{"formula": "tetragonal CuPN2", "sg": "I-42d, No. 122", "case": "+2.4% axial strain in the [001] direction", "xc": "PBEsol", "cell volume per atom [Å³ per atom]": 10}
{"formula": "trigonal SnVS2Se2", "sg": "P-3m1, No. 164", "case": "-2% isotropic strain within the (0001) plane", "xc": "optB86b-vdW+SOC", "magnetic moment [μ_B/atom]": 0.2}
{"formula": "trigonal SnCdPbS3", "sg": "P3m1, No. 156", "case": "+0.75% isotropic strain within the (0001) plane", "xc": "r²SCAN", "lowest q = 0 optical phonon frequency ν_opt (minus sign if imaginary) [cm^-1]": 31.75}
{"formula": "triclinic Bi2SnIn5SbTe", "sg": "P1, No. 1", "xc": "r2SCAN+D3(BJ)-ATM", "E_form [eV atom⁻¹]": -0.1}
{"formula": "monoclinic Si2S3O", "sg": "C2, No. 5", "case": "(010) in-plane biaxial strain of +3%, no out-of-plane cell relaxation", "xc": "PET-OMAD-S (machine-learned potential)", "lowest q = 0 optical phonon frequency ν_opt (minus sign if imaginary) [cm^-1]": 83.53}
{"formula": "orthorhombic KAu (potassium auride)", "sg": "Cmcm, No. 63", "xc": "PET-OMAD-S (machine-learned potential)", "cell volume per atom [Å³ per atom]": 32}
{"formula": "orthorhombic ordered In0.5Ga0.5As0.75Sb0.25", "sg": "Amm2, No. 38", "xc": "OFR2", "cell volume per atom [Å³ per atom]": 27}
{"formula": "Mg2Ga3AlO8", "sg": "R3m", "case": "-2.25% biaxial strain in the (0001) plane, other dimensions held", "xc": "r²SCAN", "E(ε) − E(0) [meV atom⁻¹]": 15.95, "⟨σ∥⟩ (tension positive) [GPa]": -11.86}
{"formula": "rhombohedral LaSeF (lanthanum fluoride selenide)", "sg": "R-3m, No. 166", "xc": "PBEsol", "ΘD (elastic) [K]": 213.5}
{"formula": "monoclinic Ni2CoBa6Ge3", "sg": "Cm, No. 8", "xc": "PET-OMat-S (machine-learned potential)", "E_form [eV atom⁻¹]": -0.3}
{"formula": "tetragonal Fe2TaZr", "sg": "P4/mmm, No. 123", "xc": "EAM (force field)", "cell volume per atom [Å³ per atom]": 15}
{"formula": "rhombohedral V2CSe2", "sg": "R-3m, No. 166", "xc": "HSE06+D3(BJ)", "E_form [eV atom⁻¹]": -0.8}
{"formula": "orthorhombic TeO2 (tellurium dioxide)", "sg": "Aea2, No. 41", "xc": "PBEsol+D3(BJ)", "remark": "doubtful: it relaxed to a cell whose proportions differ from the given one's by over 8%; without LO-TO splitting", "highest phonon wavenumber at q = 0 (without LO–TO splitting) [cm^-1]": 555, "lab value": "TeO2 (alpha-TeO2 tetragonal, P41212): highest zone-centre phonon = 784 cm⁻¹ (single crystal, polarized Raman)"}
{"formula": "Rh", "sg": "R-3m", "xc": "r²SCAN", "remark": "without LO-TO splitting", "highest phonon wavenumber at q = 0 (without LO–TO splitting) [cm^-1]": 229}
{"formula": "trigonal PdIrBaO6", "sg": "P312, No. 149", "case": "-0.8% isotropic strain within the (0001) plane", "xc": "MS1", "cell volume per atom [Å³ per atom]": 15}
{"formula": "rhombohedral RbO3Cl", "sg": "R3m, No. 160", "case": "fixed CsO3Cl cell", "xc": "RS-DDH", "computed band gap [eV]": 9.6}
{"formula": "monoclinic GaBi3P4", "sg": "Pm, No. 6", "case": "fixed In3GaP4 cell", "xc": "LDA", "density of electronic states g(E) within roughly 0.2 eV on either side of the Fermi level [states/eV per atom]": 0.343}
{"formula": "trigonal Cu2SrTe2", "sg": "P-3m1, No. 164", "xc": "BEEF-vdW", "cell volume per atom [Å³ per atom]": 27}
{"formula": "α-tin monosulfide", "sg": "Pnma, No. 62", "case": "+1% isotropic strain within the (100) plane", "xc": "LDA", "remark": "doubtful: the result may owe much to the strain of another method's geometry", "computed band gap [eV]": 1.0, "lab value": "unstrained SnS (alpha-SnS, orthorhombic Pnma): band gap = 1.05 eV"}
{"formula": "trigonal Ag2RbFrTe2", "sg": "P-3m1, No. 164", "case": "under +1.12% shear between [11-20] and [1-100]", "xc": "HSE06", "average distance from each atom to its closest neighbor [Å]": 3.167, "shortest Rb–neighbor distance in the first coordination shell [Å]": 3.800, "maximum first-shell bond length around rubidium [Å]": 3.834}
{"formula": "A15 trimolybdenum silicide", "case": "fixed Ti3Si cell", "xc": "r²SCAN", "average distance from each atom to its closest neighbor [Å]": 2.566, "Mo-site bond length averaged over the 14 nearest neighbours [Å]": 2.897}
{"formula": "alpha-beryllium sulfate", "case": "at a pressure of 1.5 GPa", "xc": "PBEsol", "cell volume per atom [Å³ per atom]": 11, "lab value": "BeSO4 (I-4) at ambient pressure: volume = 11.59 Å³/atom (diffraction)"}
{"formula": "tetragonal Al3NiCoRu", "sg": "P4mm, No. 99", "case": "+2% isotropic strain within the (001) plane", "xc": "PET-OMat-S (machine-learned potential)", "E(ε) − E(0) [meV atom⁻¹]": 8.823, "⟨σ∥⟩ (tension positive) [GPa]": 5.636}
{"formula": "tetragonal SnRaLiNaSe4", "sg": "I-4, No. 82", "xc": "r2SCAN+D3(BJ)+SOC", "computed band gap [eV]": 2.4}
{"formula": "trigonal ordered Mg0.5Cd0.5S0.5Te0.5", "sg": "P3m1, No. 156", "case": "+0.5% axial strain in the [0001] direction", "xc": "r²SCAN", "computed minimum vertical band gap [eV]": 1.135}
{"formula": "InS", "sg": "R-3m", "case": "-2% biaxial strain in the (0001) plane", "xc": "rev-vdW-DF2", "E(ε) − E(0) [meV atom⁻¹]": 6.199, "⟨σ∥⟩ (tension positive) [GPa]": -1.859}
{"formula": "tetragonal NiRb2Br5", "sg": "I4mm, No. 107", "case": "fixed Cs2NiBr5 cell", "xc": "HSE06", "computed band gap [eV]": 1.1}
{"formula": "Cd2SrWO6", "sg": "C2/m", "xc": "LDA", "E_form [eV atom⁻¹]": -2.2}
{"formula": "monoclinic ordered Ge0.125Si0.875", "sg": "Cm, No. 8", "case": "-1.6% isotropic strain within the (001) plane", "xc": "LC-ωPBE", "cell volume per atom [Å³ per atom]": 19}
{"formula": "trigonal Yb2O2Se (ytterbium oxyselenide)", "sg": "P-3m1, No. 164", "xc": "WC", "density of electronic states g(E) within roughly 0.2 eV on either side of the Fermi level [states/eV per atom]": 3.552}
{"formula": "tetragonal GaZn2AuLa", "sg": "I4mm, No. 107", "xc": "PBEsol", "bulk modulus B0 [GPa]": 91}
{"formula": "tetragonal Mo5W2Zr", "sg": "I4/mmm, No. 139", "xc": "HSE06", "computed band gap [eV]": 0.0}